[PBEsol] Ru2Cu4Al5In3 (C2, No. 5): volume = 16.0 Å^3/atom
[r2SCAN] cubic perovskite calcium zirconium trioxide: volume = 13.9 Å^3/atom; vs measured: volume = 12.99 Å³/atom (diffraction)
[vdW-DF-cx] Li2CuPS4 (I-42m, No. 121): volume = 18.6 Å^3/atom
[r2SCAN] Zr8Fe2InGa5 (I4/mmm): volume = 18.4 Å^3/atom
[r²SCAN+rVV10] CaPbTi2O6 (P4mm, No. 99): volume = 12.0 Å^3/atom
[rSCAN] YCoZn4 (F-43m, No. 216), 7.5 GPa: volume = 14.3 Å^3/atom
[HSE06] HgMg3STe3 (R3m): volume = 31.2 Å^3/atom
[MACE-MPA-0+D3(BJ) (machine-learned potential)] Mg2CuGaSe4 (I-4, No. 82): volume = 23.8 Å^3/atom